DFT results

Compound, Symmetry, Theory, Remark, Calculated electronic band gap [eV], experiment
CeRe₄Al₂, "Cmmm, orthorhombic", DFT-HSE06, -, 0.0, -
LaScC₂, "P-1, triclinic", r²SCAN+rVV10, -, 0.0, -
TeO₃ (tellurium trioxide), "R-3c, rhombohedral", r²SCANh, -, 2.9, band gap 3.1 eV (reanalysis of a published diffuse reflectance spectrum)
Zn₃Fe₂GeS₈, "P-42₁c, tetragonal", DFT-r2SCAN, -, 1.1, -
Hf₃MoN₆, "P1, triclinic", DFT-r2SCAN, -, 1.5, -
VSe₂ (vanadium diselenide), "Pa-3, cubic", DFT-HSE06, -, 1.7, -
Ca₂AlVO₆, "P2₁/c, monoclinic", DFT-r2SCAN, -, 1.9, -
TlCuCd3Zn7Co2S13, Cm, DFT-r2SCAN, -, 0.0, -
Y₂Si₃O₃N₄ melilite, -, DFT-HSE06, -, 4.1, -
Mg2WSe5, P1, r²SCAN+rVV10, -, 0.8, -
Sr₃ZrO₅, "Pnma, orthorhombic", DFT-r2SCAN, -, 3.8, -
Bi₄Te₅, "R3m, rhombohedral", HSE06+D3, without spin-orbit coupling, 0.5, -
HgVTe2, P63/mmc, DFT-r2SCAN, -, 0.3, -
Au₂Al₃Si₅, "P3, trigonal", DFT-r2SCAN, -, 0.0, -
Cs4TeS5, P21/m, DFT-HSE06, -, 2.4, -
AlPO₄ (aluminum phosphate), "Pnma, orthorhombic", DD-RSH-CAM, -, 10.1, AlPO4 (phase not stated): optical gap 8.1 eV
Zn₂Sc₂O₅, "Pc, monoclinic", DFT-r2SCAN, -, 1.7, -
Co₄RhPt₃, "Pmm2, orthorhombic", DFT-r2SCAN, -, 0.0, -
Mo2Mn4Zn3Ga2Al2B2, Cmmm, DFT-r2SCAN, -, 0.0, -
GeSb₂Se₆, "P2₁/m, monoclinic", r²SCAN+rVV10, -, 0.1, -
Li₄O(O₂), "C2/m, monoclinic", DFT-r2SCAN, -, 4.0, -
GaSb (gallium antimonide), "R-3m, rhombohedral", r²SCAN+rVV10, without spin-orbit coupling, 0.2, "GaSb (zincblende, F-43m): band gap 0.81 eV (4 K)"
LuCuO3, Pnma, r²SCAN+U, -, 0.6, -
Lu2ZrO5, Cmcm, DFT-r2SCAN, -, 4.5, -